Computed values

Crystal & Symmetry & Case & Method & Volume [Å³ per atom] & expt. \\
\hline
monoclinic BaBiBS$_4$ & #12 & - & r²SCAN & 25.6 & volume 24.76 Å³/atom (293 K, diffraction) \\
rhombohedral TiF & #166 & +1% (0001) biaxial strain & r2SCAN+D3(BJ) & 13.0 & - \\
Pd2PtTeS5 & Cm & - & r2SCAN+D3(BJ) & 19.1 & - \\
rhombohedral PbCaS$_2$ & #166 & - & PBEsol & 24.2 & - \\
orthorhombic K$_2$AuBr$_2$Cl$_2$ & #65 & - & r²SCAN & 31.6 & - \\
A15 Nb$_3$Ge & - & +3% [001] uniaxial strain & OFR2 & 16.9 & unstrained Nb3Ge (Pm-3n): volume 17.25 Å³/atom (diffraction) \\
orthorhombic BaScMg & #74 & - & vdW-DF2 & 35.6 & - \\
cubic ScNi$_5$ & #216 & - & HSE06 & 12.1 & ScNi5 (P6/mmm): volume 12.34 Å³/atom (diffraction) \\
rhombohedral Ru$_2$Ag & #155 & - & optB88-vdW & 15.0 & - \\
In2SSe2 & Cm & - & PBEsol & 27.7 & - \\
rhombohedral ordered In$_{0.5}$Al$_{0.5}$As$_{0.75}$P$_{0.25}$ & #160 & - & MS1 & 25.2 & - \\
monoclinic ordered Mg$_{0.25}$Hg$_{0.25}$Zn$_{0.25}$Cd$_{0.25}$Te & #8 & -2% (010) biaxial strain & SevenNet-l3i5 (machine-learned potential) & 33.8 & - \\
cubic HfAuCuAl & #216 & - & r²SCAN & 16.3 & - \\
orthorhombic ordered In$_{0.5}$Al$_{0.5}$P$_{0.5}$Sb$_{0.5}$ & #17 & - & PET-OMAD-S (machine-learned potential) & 26.9 & - \\
orthorhombic MgCuAl & #74 & - & PET-OMAD-S (machine-learned potential) & 15.5 & - \\
tetragonal NaCl & #136 & - & AM05 & 32.2 & NaCl (Fm-3m): volume 21.99 Å³/atom (293 K, diffraction) \\
monoclinic NaGaAs & #12 & P = 6 GPa & PBEsol & 20.2 & - \\
rhombohedral LiSc$_2$TaO$_6$ & #146 & - & PBEsol & 11.4 & - \\
trigonal Sr$_2$CdI$_6$ & #162 & P = 1.5 GPa & vdW-DF-cx & 38.2 & - \\
orthorhombic V$_5$Ni & #65 & - & r2SCAN+rVV10 & 12.6 & - \\
M-YTaO$_4$ & #15 & - & r²SCAN & 12.3 & YTaO4 (P2/c): volume 12.22 Å³/atom (diffraction) \\
monoclinic ordered Cd$_{0.25}$Hg$_{0.25}$Zn$_{0.5}$S & #8 & P = 6 GPa & SevenNet-0 (machine-learned potential) & 21.4 & - \\
cubic Rh$_2$CuAl & #225 & - & OFR2 & 12.9 & - \\
monoclinic LaY$_3$In$_4$S$_{12}$ & #6 & - & PBEsol & 21.7 & - \\